Calculations on a two-dimensional (2D) nanosheet of CdBr2 (-0.75% biaxial strain in its plane) with PBEsol yield an E_vac − E_CBM of 3.8 eV.

With r²SCAN, we obtain for HfIr2NiSi4 (#6) a volumetric mass density of 10.15 g/cm3, an average nearest-neighbor distance of 2.383 Å, a length of lattice vector a of 5.502 Å, a lattice parameter b of 3.660 Å, a c-axis lattice parameter of 5.961 Å and a β angle of the conventional unit cell of 90.71 deg.

With rSCAN, we obtain for ordered Hf0.4Zr0.6N (#139) (on the lattice of Hf2Ti3N5) an average DOS within approximately ±0.2 eV of the Fermi level of 0.267 states/eV per atom.

Calculations on ZnCl2 (#166) (at 1.5 GPa) with GW (G0W0@PBEsol) yield a calculated band gap E_g of 6.2 eV.

Calculations on Cd2SSe (C2/m) (+1.5% biaxial strain in the (100) plane) with PBE yield a calculated lowest direct band-gap energy E_dir of 0.469 eV.

Calculations on SrAl2PbO6 (#123) with SevenNet-l3i5 (machine-learned potential) yield a C44 of 64.86 GPa, a polycrystalline Poisson's ratio ν (Hill average) of 0.342, a v_L (polycrystal) of 5.994 km s⁻¹, a polycrystalline transverse sound velocity of 2.938 km s⁻¹ and an elastic-constant Debye temperature T_D of 438.7 K.

With PBEsol, we obtain for ordered W0.5Mo0.5N (#26) (-3% biaxial strain in the (100) plane) an average DOS within approximately ±0.2 eV of the Fermi level of 0.354 states/eV per atom, an energy difference ΔE with respect to the unstrained lattice of 45.67 meV/atom and a half-trace of the in-plane stress tensor (compression negative) of -25.45 GPa.

Calculations on BaSrHfTiO6 (#216) (-2.25% biaxial strain in the (001) plane) with r2SCANh yield a calculated lowest direct band-gap energy E_dir of 3.813 eV.

With LDA, we obtain for anti-CdCl2-type Cs2O (#166) (+2.4% biaxial strain in the (0001) plane, other dimensions held) (remark: without LO-TO splitting) a highest phonon wavenumber at q = 0 (without LO–TO splitting) of 308 cm^-1.

Calculations on ordered Ba0.75Sr0.25Te (#221) (+2% uniaxial strain along [110]) with PBEsol yield a volumetric mass density of 5.138 g/cm3, an average nearest-neighbor distance of 3.430 Å, a minimum first-shell distance around Ba of 3.430 Å, a longest center-to-vertex distance in the Ba coordination polyhedron of 3.450 Å and a mean lateral strain ε_lat of -0.623 %.

With non-SCC DFTB (tight binding), we obtain for 2H-SiC (started as wurtzite) an E − E(P3m1) of 11.50 meV/atom.

With LDA, we obtain for ordered In0.5Ga0.5As (#115) (on the lattice of InGaSb2) a VRH shear modulus G of 25.89 GPa, a modulus of elasticity (Hill average) of 54.71 GPa, a C11 of 56.65 GPa, a C12 of -1.99 GPa, a C13 of 6.50 GPa and a C33 of 49.67 GPa.

With PBE, we obtain for Pb3HfTi2O9 (#99) a direction-averaged hole mass m_h (harmonic mean) of 0.616 m_0, a VRH shear modulus G of 31.39 GPa, a modulus of elasticity (Hill average) of 80.19 GPa, a C11 of 184.3 GPa and a C12 of 80.80 GPa.

Calculations on KPb2PCl2 (P-6m2) (at 2 GPa) with r²SCAN yield a calculated band gap E_g of 0.3 eV.

With PBE, we obtain for zinc-blende Si0.5Ge0.5 a formation energy of 0.0 eV/atom.

With RPBE, we obtain for hexagonal diamond (C) (+1.6% biaxial strain in the (0001) plane, other dimensions held) a calculated lowest direct band-gap energy E_dir of 4.707 eV. In experiments on unstrained C (Fd-3m), the smallest direct gap is 7.3 eV (ultraviolet reflectance with Kramers-Kronig analysis).

Calculations on CuO (#131) (+2% uniaxial strain along [110], other dimensions held) with PBE yield an average nearest-neighbor distance of 1.969 Å, a minimum first-shell distance around O of 1.969 Å and a longest center-to-vertex distance in the O coordination polyhedron of 1.969 Å.

Calculations on CdTe (#194) (at 1 GPa) with r²SCAN yield an average DOS within approximately ±0.2 eV of the Fermi level of 0.154 states/eV per atom and an avg. Fermi velocity v_F of 4.572 10⁵ m/s.

With PBE, we obtain for Dy6Ni2Sn (Immm) a volume per atom of 25 Å³/atom.

With PBEsol, we obtain for GaAl2N3 (#8) (+1.5% biaxial strain in the (010) plane) a calculated band gap E_g of 3.1 eV. Measurements on GaAl2N3 (alloy, P63mc) find a band gap of 4.87 eV (film, optical transmittance and reflectance).

With PBEsol, we obtain for ScInSiGeO7 (#1) a volume per atom of 12 Å³/atom.

With PBE, we obtain for ordered W0.5Mo0.5Al5 (#149) (-1% biaxial strain in the (0001) plane) a calculated band gap E_g of 0.0 eV.

Calculations on TiNiSi2 (#123) with WC yield an average DOS within approximately ±0.2 eV of the Fermi level of 0.492 states/eV per atom and an avg. Fermi velocity v_F of 4.167 10⁵ m/s.

Calculations on Ho2La5Mn4C9 (#12) with PBE yield a volume per atom of 17 Å³/atom.